GeSi3C4 (P-4m2), +1.5% uniaxial strain along [001]; DFT-PBEsol (remark: without LO-TO splitting); highest zone-center phonon frequency 886 cm⁻¹
magnesium cadmium mercury sulfide (Mg₂CdHg₄S₇) (R3m), under biaxial strain of +1.5% in the (0001) plane, other dimensions fixed; DFT-HSE06 (remark: without LO-TO splitting); highest zone-center phonon frequency 372 cm⁻¹
rubidium lithium scandium fluoride (Rb₂LiScF₆) (Fm3̄m), cell parameters taken from Rb₂LiGaF₆; DFT-r2SCAN (remark: without LO-TO splitting); highest zone-center phonon frequency 519 cm⁻¹
H (I4/mmm), under 2 GPa; HSE06+D3 (remark: without LO-TO splitting); highest zone-center phonon frequency 4360 cm⁻¹ [expt.: H2 (P63/mmc) at ambient pressure: highest zone-centre phonon 4150 cm⁻¹ (coherent Raman spectroscopy of the Q1(0) vibron)]
Mn-Ni compound MnNi₇ (Fm3̄m), (001)-plane biaxial strain: -0.75%; MACE-MPA-0 (machine-learned potential) (remark: without LO-TO splitting); highest zone-center phonon frequency 289 cm⁻¹
Li₃NbSe₂Te₂ (Cmm2); DFT-r2SCAN (remark: without LO-TO splitting); highest zone-center phonon frequency 395 cm⁻¹
C3Si2 (Imm2); PET-OMAD-S (machine-learned potential) (remark: without LO-TO splitting); highest zone-center phonon frequency 984 cm⁻¹
nickel aluminum silicide (Ni₂AlSi₂) (P3̄m1); DFT-PBEsol (remark: without LO-TO splitting); highest zone-center phonon frequency 411 cm⁻¹
Mg-Ta-Ti compound MgTa₂Ti (P4/mmm); DFT-HSE06 (remark: without LO-TO splitting); highest zone-center phonon frequency 261 cm⁻¹
zinc tantalum oxide (ZnTa₂O₆) (P4₂/mnm), +1.5% strain applied along the [001] axis; DFT-r2SCAN (remark: without LO-TO splitting); highest zone-center phonon frequency 890 cm⁻¹
magnesium cadmium mercury sulfide (MgCdHg₃S₅) (R3m), (101̄0)-plane biaxial strain: -1.5%; DFT-r2SCAN (remark: without LO-TO splitting); highest zone-center phonon frequency 365 cm⁻¹
chalcopyrite CuAlS₂, (110)-plane biaxial strain: +1.5%; PET-OMAD-S (machine-learned potential) (remark: without LO-TO splitting); highest zone-center phonon frequency 421 cm⁻¹ [expt.: unstrained CuAlS2 (I-42d): highest zone-centre phonon 446 cm⁻¹ (single crystal, 300 K, Raman scattering)]
Al₆TeO₁₂ (R3̄); HSEsol (remark: without LO-TO splitting); highest zone-center phonon frequency 843 cm⁻¹
KTaO3 (Pm-3m), +2.4% shear strain between [001] and [110]; PET-OMat-S (machine-learned potential) (remark: without LO-TO splitting); highest zone-center phonon frequency 518 cm⁻¹ [expt.: unstrained KTaO3 (Pm-3m): highest zone-centre phonon 543 cm⁻¹ (powder, 300 K, infrared reflectivity)]
MnCo2Al (Fm-3m), -1.2% biaxial strain in the (111) plane; DFT-PBEsol (remark: without LO-TO splitting); highest zone-center phonon frequency 376 cm⁻¹
WNi2 (Immm), +2% biaxial strain in the (001) plane; DFT-r2SCAN (remark: without LO-TO splitting); highest zone-center phonon frequency 272 cm⁻¹
RbKBr2 (Fm-3m); revPBE0 (remark: without LO-TO splitting); highest zone-center phonon frequency 76 cm⁻¹
Ba-Mg compound Ba₅Mg (P4/mmm); PET-OMat-S (machine-learned potential) (remark: without LO-TO splitting); highest zone-center phonon frequency 145 cm⁻¹
GdScO3 (Pnma), +2% uniaxial strain along [100]; SevenNet-l3i5 (machine-learned potential) (remark: without LO-TO splitting); highest zone-center phonon frequency 624 cm⁻¹ [expt.: unstrained GdScO3 (Pnma): highest zone-centre phonon 669 cm⁻¹ (single crystal, polarized Raman scattering at room temperature)]
CoAg₃C₆N₆ (P3̄1m); DFT (LDA) (remark: doubtful: it relaxed to a cell whose proportions differ from the given one's by over 8%; without LO-TO splitting); highest zone-center phonon frequency 2256 cm⁻¹ [expt.: highest zone-centre phonon 2205 cm⁻¹ (80 K, Raman spectroscopy)]
magnesium cobalt germanide (MgCoGe) (P4/nmm); optPBE-vdW (remark: without LO-TO splitting); highest zone-center phonon frequency 282 cm⁻¹
wurtzite GaP, (112̄0)-plane biaxial strain: +1%; DFT-PBEsol (remark: without LO-TO splitting); highest zone-center phonon frequency 357 cm⁻¹ [expt.: unstrained GaP (zinc blende, F-43m): highest zone-centre phonon 367 cm⁻¹ (Raman spectroscopy)]
LiLaSTe (P3m1); WC (remark: without LO-TO splitting); highest zone-center phonon frequency 374 cm⁻¹
PbSWO₆ (P3), cell parameters taken from BaSWO₆; SevenNet-0 (machine-learned potential) (remark: doubtful: it relaxed to a cell whose proportions differ from the given one's by over 8%; without LO-TO splitting); highest zone-center phonon frequency 887 cm⁻¹